According to r2SCAN+D3(BJ), AgF₁₂Nb₂ in P1̄ has a cell parameter a of 5.035 angstrom, a lattice parameter b of 5.464 angstrom, a c-axis lattice parameter of 8.890 angstrom, a mass density of 4.035 g/cc, a mean nearest-neighbour (NN) spacing of 1.918 angstrom and an average spacing between neighboring layers of 8.616 angstrom.
At the HSE06+D3 level, Si-site Sn (Sn_{Si}) in Se₂Si in Ibam (25% Sn doping) shows a cell parameter a of 5.940 angstrom, a lattice parameter b of 10.46 angstrom, a c-axis lattice parameter of 6.061 angstrom, an average nearest-neighbor distance at the 4-coordinate dopant site of 2.508 angstrom and a ΔV_atom/V_atom of 4.808 %.
At the r²SCAN level, Au substituting for Cu (site 4 of 4) in Mo3Cu4Al4 in Cm (1 in 12) shows a cell parameter a of 9.086 angstrom, a lattice parameter b of 3.674 angstrom, a c-axis lattice parameter of 9.659 angstrom, an average nearest-neighbor distance at the 11-coordinate dopant site of 2.688 angstrom and a ΔV_atom/V_atom of 1.335 %.
At the r²SCAN level, Ca-site Sr (Sr_{Ca}) in Ca₂Pt₃RhSi₄ in C222 (1 in every 6 substituted) shows a cell parameter a of 5.825 angstrom, a lattice parameter b of 5.830 angstrom, a c-axis lattice parameter of 10.13 angstrom, an average nearest-neighbor distance at the 16-coordinate dopant site of 3.230 angstrom and a ΔV_atom/V_atom of 0.942 %.
According to r²SCAN, In₅PdSc in P4/mmm has a cell parameter a of 4.644 angstrom and a c-axis lattice parameter of 7.240 angstrom.
According to r²SCAN, Si-site Ga (Ga_{Si}) in Rh₄Si₂Y in P4₂/mnm (1 in every 8 substituted) has a cell parameter a of 7.597 angstrom, a c-axis lattice parameter of 3.754 angstrom, an average nearest-neighbor distance at the 6-coordinate dopant site of 2.499 angstrom and a ΔV_atom/V_atom of 0.639 %.
According to r²SCAN, Y4C5 in Pbam has a cell parameter a of 6.593 angstrom, a lattice parameter b of 11.97 angstrom and a c-axis lattice parameter of 3.671 angstrom.
At the r2SCAN+rVV10 level, Mo₃S₆Te₂W in P6̄m2 shows a cell parameter a of 3.253 angstrom and a c-axis lattice parameter of 25.84 angstrom.
According to r²SCAN, AlCo₃Zr₂ in P6₃/mmc has a cell parameter a of 5.075 angstrom and a c-axis lattice parameter of 7.618 angstrom.
At the r²SCAN level, Hf4Zr12AsP15 in I4/mmm shows a cell parameter a of 10.57 angstrom and a c-axis lattice parameter of 10.57 angstrom.
At the r²SCAN level, Ca₂Pt₄SnZn₃ in P4̄m2 shows a cell parameter a of 4.227 angstrom and a c-axis lattice parameter of 10.80 angstrom.
According to r²SCAN, W-site Ir (Ir_{W}) in As₂W in C2/m (1 in every 12 substituted) has a cell parameter a of 9.055 angstrom, a lattice parameter b of 3.428 angstrom, a c-axis lattice parameter of 7.651 angstrom, an average nearest-neighbor distance at the 11-coordinate dopant site of 2.875 angstrom and a ΔV_atom/V_atom of 0.844 %.
Experiment gives LaRh6Ge4 (P-6m2) a = 7.158, c = 3.873 Å (X-ray diffraction). At the r²SCAN level, LaRh6Ge4 in P-6m2 shows a cell parameter a of 7.173 angstrom and a c-axis lattice parameter of 3.886 angstrom.
According to r²SCAN, O-site S (S_{O}) (site 2 of 2) in 6H-BaO₃Ru (1 in every 18 substituted) has a cell parameter a of 5.783 angstrom, a c-axis lattice parameter of 14.20 angstrom, an average nearest-neighbor distance at the 2-coordinate dopant site of 2.274 angstrom and a ΔV_atom/V_atom of 4.236 %.
According to PBEsol, CaCuMg in Pbcm has a cell parameter a of 5.715 angstrom, a lattice parameter b of 7.810 angstrom, a c-axis lattice parameter of 6.004 angstrom, a mass density of 3.170 g/cc, a mean nearest-neighbour (NN) spacing of 2.814 angstrom and a minimum atomic pair distance r_min of 2.705 angstrom.
According to PBEsol, Si-site Er (Er_{Si}) in α-quartz O₂Si (1 in every 9 substituted) has a cell parameter a of 5.228 angstrom, a c-axis lattice parameter of 5.532 angstrom, an average nearest-neighbor distance at the 4-coordinate dopant site of 2.043 angstrom and a ΔV_atom/V_atom of 8.323 %.
At the r2SCAN+D3(BJ) level, vanadium-site Ti (Ti_{V}) in HTe₂V in R3m (1 in every 13 substituted) shows a cell parameter a of 3.440 angstrom, a c-axis lattice parameter of 21.66 angstrom, an average nearest-neighbor distance at the 3-coordinate dopant site of 2.099 angstrom and a ΔV_atom/V_atom of -0.192 %.
At the HSE06 level, Sb substituting for Zn in Zn2Ti3O8 in C2/m (1 in 4) shows a cell parameter a of 10.83 angstrom, a lattice parameter b of 5.942 angstrom, a c-axis lattice parameter of 5.066 angstrom, an average nearest-neighbor distance at the 4-coordinate dopant site of 2.142 angstrom and a ΔV_atom/V_atom of 3.937 %.
At the r²SCAN level, Al₂AsSb in R3̄m shows a cell parameter a of 3.796 angstrom and a c-axis lattice parameter of 19.91 angstrom.
At the r²SCAN level, AlIn₅ in Fmmm shows a cell parameter a of 10.13 angstrom, a lattice parameter b of 10.13 angstrom and a c-axis lattice parameter of 11.99 angstrom.
According to r²SCAN, Ir-site Cu (Cu_{Ir}) in IrNb₃ in Pm3̄n (1 in every 8 substituted) has a cell parameter a of 5.144 angstrom, an average nearest-neighbor distance at the 12-coordinate dopant site of 2.875 angstrom and a ΔV_atom/V_atom of -0.294 %.
According to PBEsol, Sn3Ge4S3Se4 in Cm has a cell parameter a of 7.021 angstrom, a lattice parameter b of 3.969 angstrom and a c-axis lattice parameter of 22.95 angstrom.
According to r²SCAN, Mg substituting for Cd in CdIn2O4 in I41/amd (1 in 4) has a cell parameter a of 6.461 angstrom, a c-axis lattice parameter of 9.144 angstrom, an average nearest-neighbor distance at the 4-coordinate dopant site of 2.062 angstrom and a ΔV_atom/V_atom of -1.985 %.
According to r²SCAN, Au substituting for In in In2S3 in R-3c (1 in 12) has a cell parameter a of 6.539 angstrom, a c-axis lattice parameter of 17.77 angstrom, an average nearest-neighbor distance at the 6-coordinate dopant site of 2.601 angstrom and a ΔV_atom/V_atom of -0.131 %.